DFT results

As measured, InSe (P63/mmc) has a band gap of 1.34 eV (single crystal, 17 K, optical absorption edge). With r2SCAN+rVV10+SOC, we obtain for β-InSe a computed electronic band gap of 0.84 eV.